{"compound": "intermetallic Ag4RhCu", "space_group": "No. 97", "system": "on the lattice of Mg4RhCu", "method": "DFT (PBEsol)", "remark": "without LO-TO splitting", "highest-frequency Γ mode without LO–TO splitting [cm-1]": 204}
{"compound": "BaPtAs2", "space_group": "Cmcm", "method": "r2SCAN meta-GGA", "remark": "without LO-TO splitting", "highest-frequency Γ mode without LO–TO splitting [cm-1]": 197}
{"compound": "copper indium aluminum sulfide (CuIn4AlS8)", "space_group": "No. 111", "system": "on the lattice of CuIn4AlSe8", "method": "PET-OMat-S (machine-learned potential)", "remark": "without LO-TO splitting", "highest-frequency Γ mode without LO–TO splitting [cm-1]": 393}
{"compound": "MoSi2", "space_group": "P4/mmm", "method": "r2SCAN meta-GGA", "remark": "without LO-TO splitting", "highest-frequency Γ mode without LO–TO splitting [cm-1]": 447, "lab value": "MoSi2 (I4/mmm): highest zone-centre phonon 440 cm⁻¹ (Raman scattering)"}
{"compound": "intermetallic TiAuGa", "space_group": "No. 216", "method": "PET-OMat-S (machine-learned potential)", "remark": "without LO-TO splitting", "highest-frequency Γ mode without LO–TO splitting [cm-1]": 224}
{"compound": "InGa2Al2Sb5", "space_group": "Imm2", "method": "DFT (PBEsol)", "remark": "without LO-TO splitting", "highest-frequency Γ mode without LO–TO splitting [cm-1]": 309}
{"compound": "SbAlF6", "space_group": "R-3", "method": "PET-OMat-S (machine-learned potential)", "remark": "without LO-TO splitting", "highest-frequency Γ mode without LO–TO splitting [cm-1]": 584}
{"compound": "copper thallium aluminum sulfide (Cu2TlAlS4)", "space_group": "No. 121", "method": "r2SCAN meta-GGA", "remark": "without LO-TO splitting", "highest-frequency Γ mode without LO–TO splitting [cm-1]": 453}
{"compound": "lutetium tungsten oxide (LuWO4)", "space_group": "No. 65", "method": "PET-OMat-S (machine-learned potential)", "remark": "without LO-TO splitting", "highest-frequency Γ mode without LO–TO splitting [cm-1]": 785}
{"compound": "sodium lithium tin fluoride (NaLiSnF6)", "space_group": "No. 149", "system": "on the lattice of NaLiTiF6", "method": "r2SCAN meta-GGA", "remark": "without LO-TO splitting", "highest-frequency Γ mode without LO–TO splitting [cm-1]": 593}
{"compound": "As2BrCa4H", "space_group": "No. 166", "method": "PET-OMAD-S (machine-learned potential)", "remark": "without LO-TO splitting", "highest-frequency Γ mode without LO–TO splitting [cm-1]": 659}
{"compound": "3R-MoS2", "space_group": "No. 160", "system": "+2.4% shear strain between [1-100] and [0001]", "method": "PET-OMat-S+D3(BJ) (machine-learned potential)", "remark": "without LO-TO splitting", "highest-frequency Γ mode without LO–TO splitting [cm-1]": 452, "lab value": "unstrained MoS2 (P63/mmc): highest zone-centre phonon 470 cm⁻¹ (300 K, infrared reflectivity)"}
{"compound": "BCl2CsO3Zn2", "space_group": "No. 155", "system": "-0.5% biaxial strain in the (0001) plane", "method": "DFT (PBEsol)", "remark": "without LO-TO splitting", "highest-frequency Γ mode without LO–TO splitting [cm-1]": 1252}
{"compound": "Ti3InN", "space_group": "Pm-3m", "system": "+2% biaxial strain in the (001) plane, other dimensions held", "method": "DFT (PBEsol)", "remark": "without LO-TO splitting", "highest-frequency Γ mode without LO–TO splitting [cm-1]": 578}
{"compound": "Pt2SSe5Zr", "space_group": "No. 156", "system": "+1.5% uniaxial strain along [0001]", "method": "GFN1-xTB (tight binding)", "remark": "doubtful: it relaxed to a cell whose proportions differ from the given one's by over 8%; without LO-TO splitting", "highest-frequency Γ mode without LO–TO splitting [cm-1]": 262}
{"compound": "Ba5Sb2OTe", "space_group": "P4/mmm", "method": "r2SCAN meta-GGA", "remark": "without LO-TO splitting", "highest-frequency Γ mode without LO–TO splitting [cm-1]": 224}
{"compound": "intermetallic MgHfPdIn", "space_group": "No. 216", "method": "PET-MAD-S 1.6 (machine-learned potential)", "remark": "without LO-TO splitting", "highest-frequency Γ mode without LO–TO splitting [cm-1]": 260}
{"compound": "intermetallic Ni2CuAl3", "space_group": "No. 65", "system": "at 10 GPa", "method": "EAM (force field)", "remark": "without LO-TO splitting", "highest-frequency Γ mode without LO–TO splitting [cm-1]": 361}
{"compound": "intermetallic Ba6Sr2MgCa3", "space_group": "No. 44", "system": "+0.75% uniaxial strain along [100]", "method": "r2SCAN meta-GGA", "remark": "without LO-TO splitting", "highest-frequency Γ mode without LO–TO splitting [cm-1]": 122}
{"compound": "InGa2P2As", "space_group": "I-4m2", "system": "at 1 GPa", "method": "r2SCAN meta-GGA", "remark": "without LO-TO splitting", "highest-frequency Γ mode without LO–TO splitting [cm-1]": 361}
{"compound": "sodium lithium vanadium oxide (NaLi2VO4)", "space_group": "No. 121", "method": "DFT (PBEsol)", "remark": "without LO-TO splitting", "highest-frequency Γ mode without LO–TO splitting [cm-1]": 824}
{"compound": "AsBrCdS2", "space_group": "No. 12", "method": "DFT (PBEsol)", "remark": "without LO-TO splitting", "highest-frequency Γ mode without LO–TO splitting [cm-1]": 351}
{"compound": "barium lanthanum tantalum oxide (Ba2LaTaO6)", "space_group": "No. 148", "system": "-1% biaxial strain in the (0001) plane", "method": "DFT (PBEsol)", "remark": "without LO-TO splitting", "highest-frequency Γ mode without LO–TO splitting [cm-1]": 785}
{"compound": "intermetallic InCu2Sn4", "space_group": "No. 166", "method": "HSE06 hybrid DFT", "remark": "without LO-TO splitting", "highest-frequency Γ mode without LO–TO splitting [cm-1]": 151}
{"compound": "MoPt2-type Pt2W", "method": "HSE06 hybrid DFT", "remark": "without LO-TO splitting", "highest-frequency Γ mode without LO–TO splitting [cm-1]": 194}
{"compound": "L12 CrPt3", "space_group": "No. 221", "system": "+1.5% biaxial strain in the (110) plane", "method": "DFT (PBEsol)", "remark": "without LO-TO splitting", "highest-frequency Γ mode without LO–TO splitting [cm-1]": 205}
{"compound": "Ag3Al2GaLi3Sc3", "space_group": "No. 44", "system": "-0.5% biaxial strain in the (001) plane", "method": "DFT (PBEsol)", "remark": "without LO-TO splitting", "highest-frequency Γ mode without LO–TO splitting [cm-1]": 401}
{"compound": "zinc mercury telluride (ZnHg3Te4)", "space_group": "No. 38", "method": "r2SCAN meta-GGA", "remark": "without LO-TO splitting", "highest-frequency Γ mode without LO–TO splitting [cm-1]": 158}
{"compound": "Au2Ga2SSe3", "space_group": "No. 5", "method": "rev-vdW-DF2", "remark": "without LO-TO splitting", "highest-frequency Γ mode without LO–TO splitting [cm-1]": 316}
{"compound": "intermetallic CrRu5", "space_group": "No. 65", "method": "PET-OMat-S (machine-learned potential)", "remark": "without LO-TO splitting", "highest-frequency Γ mode without LO–TO splitting [cm-1]": 229}
{"compound": "Rh2ZnIn", "space_group": "P4/mmm", "method": "DFT-LDA", "remark": "without LO-TO splitting", "highest-frequency Γ mode without LO–TO splitting [cm-1]": 221}
{"compound": "Ga3AlAs3Bi", "space_group": "R3m", "method": "r2SCAN meta-GGA", "remark": "without LO-TO splitting", "highest-frequency Γ mode without LO–TO splitting [cm-1]": 332}